Simulation summary

According to DFT (PBEsol), Cu3In4 [C2/m] has a volume of 19.2 Å³/atom.
According to DFT (PBEsol), MgCd2Zn4Te7 [R3m] (biaxially strained by +0.75% in the (0001) plane) has a volume of 30.7 Å³/atom.
At the MACE-MPA-0 (machine-learned potential) level, CoPt2 [I4/mmm] (biaxially strained by -1% in the (001) plane) shows a volume of 14.2 Å³/atom.
At the rev-vdW-DF2 level, HfTiVTe6 [P3m1] shows a volume of 27.0 Å³/atom.
According to r2SCAN meta-GGA, WCuNi6 [P4/mmm] has a volume of 11.1 Å³/atom.
At the r2SCAN meta-GGA level, TiCoPtAl [Pmma] (-0.75% axial strain in the [010] direction) shows a volume of 13.7 Å³/atom.
According to DFT (PBEsol), TaNb6 [I4/mmm] (biaxially strained by +1.6% in the (001) plane) has a volume of 17.8 Å³/atom.
According to DFT (PBEsol), GdAg2In [P4/mmm] (P4/mmm ordered phase, 33% dissimilar pairs) has a volume of 21.6 Å³/atom. Measurements on GdAg2In (Fm-3m) find a volume of 21.12 Å³/atom (diffraction).
At the rMS-RPBEl level, PbSnO3 [I4/mcm] (+1.5% biaxial strain in the (001) plane) shows a volume of 14.1 Å³/atom. In the lab, unstrained PbSnO3 (Fd-3m) shows a volume of 15.39 Å³/atom (diffraction).
According to r2SCAN meta-GGA, Cu4Hg2SnGeSe8 [Amm2] has a volume of 24.0 Å³/atom.
At the GFN1-xTB (tight binding) level, CuBr3 [R-3m] shows a volume of 26.2 Å³/atom.
At the DFT (PBEsol) level, CsEuTe2 [P63/mmc] (+2.4% axial strain in the [0001] direction) shows a volume of 40.1 Å³/atom.
At the WC level, CuAlSnSe4 [Imma] shows a volume of 22.0 Å³/atom.
At the DFT (PBEsol) level, chalcopyrite CuInTe2 (biaxially strained by -2% in the (001) plane) shows a volume of 29.1 Å³/atom. In experiments on unstrained CuInTe2 (I-42d), the volume is 29.33 Å³/atom (diffraction).
At the SevenNet-0 (machine-learned potential) level, Ga2Al2B3N7 [Imm2] shows a volume of 8.7 Å³/atom.
At the MACE-MPA-0 (machine-learned potential) level, Ba8LaYSe10 [P4] shows a volume of 34.5 Å³/atom.